Simulation summary

Formula & Symmetry & experimental value & Method & Volume per atom [Å³ per atom] \\
\hline
Au-Cd compound AuCd$_{3}$ & Pm$\bar{3}$m, No. 221 & AuCd3 (P63cm): volume 20.38 Å³/atom (diffraction) & DFT-r2SCAN & 20 \\
Ta-Mn compound Ta$_{5}$Mn$_{3}$ & P4/mmm, No. 123 & - & revTPSS & 15 \\
KBaGdMo3O12 & Cc & - & r2SCAN+U & 15 \\
CaLaMnO$_{6}$Sb & Pc, No. 7 & - & r2SCAN+U & 13 \\
fluoborite (BF$_{3}$Mg$_{3}$O$_{3}$) & - & volume 10.41 Å³/atom (diffraction) & DFT-r2SCAN & 10 \\
As2Te2Se & R-3m & - & HSE06+D3 & 25 \\
CdI2-type palladium ditelluride & - & volume 23.90 Å³/atom (113 K, diffraction) & vdW-DF-cx & 24 \\
wurtzite-stannite CZGeS & Pmn2$_{1}$, No. 31 & - & r2SCANh & 19 \\
Pd6CuTe & Fm-3m & - & DFT-r2SCAN & 15 \\
cristobalite-type boron arsenate & I$\bar{4}$, No. 82 & volume 11.26 Å³/atom (diffraction) & r2SCAN+rVV10 & 11 \\
Ni$_{7}$O$_{24}$P$_{6}$ & P$\bar{1}$, No. 2 & - & r2SCAN+U & 11 \\
ε-iron monosilicide & P2$_{1}$3, No. 198 & - & DFT-r2SCAN & 11 \\
LiCa4In3 & R-3m & - & DFT-r2SCAN & 29 \\
La-Mg-Ga compound LaMgGa & P$\bar{6}$2m, No. 189 & volume 25.56 Å³/atom (diffraction) & DFT-PBEsol & 25 \\
AlCNSi & P3m1, No. 156 & - & DFT-r2SCAN & 10 \\
Mn2CoSn3 & Cmmm & - & DFT-r2SCAN & 19 \\
Sr3V2O8 & R-3m & volume 14.10 Å³/atom (diffraction) & r2SCAN+rVV10 & 14 \\
Sc-Co-In compound Sc$_{2}$CoIn & P4/mmm, No. 123 & - & DFT-r2SCAN & 19 \\
Li-Mg-Cu compound LiMg$_{3}$Cu$_{8}$ & R3m, No. 160 & - & DFT-r2SCAN & 14 \\
silicon monotelluride (SiTe) & Pnma, No. 62 & - & r2SCAN+D4 & 27 \\
Hf2Al3 & Fdd2 & - & DFT-r2SCAN & 18 \\
CuGa$_{2}$AsS$_{2}$ & I-4m2 & - & DFT-r2SCAN & 20 \\
NSi$_{3}$Zr$_{5}$ & P6$_{3}$/mcm, No. 193 & - & DFT-r2SCAN & 17 \\
scandium zinc antimonide Sc$_{5}$Zn$_{2}$Sb & Cmcm, No. 63 & - & DFT-r2SCAN & 22 \\